Calculated properties

Calculations on tetragonal HfTaSi2 (P4/mmm, No. 123) with MACE-MPA-0 (machine-learned potential) yield an elastic constant C44 of 39.53 GPa, a Poisson's ratio (Hill average) of 0.266, a longitudinal speed of sound in a polycrystal of 4.823 km/s, a transverse speed of sound in a polycrystal of 2.723 km/s and an elastic Debye temperature of 345.8 K.
With PET-OMAD-S (machine-learned potential), we obtain for rhombohedral Li4PdCdIn2 (R3m, No. 160) an elastic constant C44 of 16.75 GPa.
With PET-OMAD-S (machine-learned potential), we obtain for wurtzite InN (P63mc) an elastic constant C44 of 42.76 GPa, a Poisson's ratio (Hill average) of 0.333, a Vickers hardness (empirical estimate) of 7.322 GPa, a longitudinal speed of sound in a polycrystal of 5.305 km/s, a transverse speed of sound in a polycrystal of 2.654 km/s and an elastic Debye temperature of 355.2 K. Experiment gives it a Vickers hardness of 11.2 GPa and a Debye temperature of 660 K (wurtzite, calorimetric, calorimetry). Experiment gives InN (P63mc) a C44 of 55 GPa (film, grazing-incidence inelastic x-ray scattering).
With PET-OMat-S (machine-learned potential), we obtain for Cd3SSeTe (P3m1) an elastic constant C44 of 13.32 GPa, a Poisson's ratio (Hill average) of 0.341, a longitudinal speed of sound in a polycrystal of 3.461 km/s, a transverse speed of sound in a polycrystal of 1.698 km/s and an elastic Debye temperature of 181.5 K.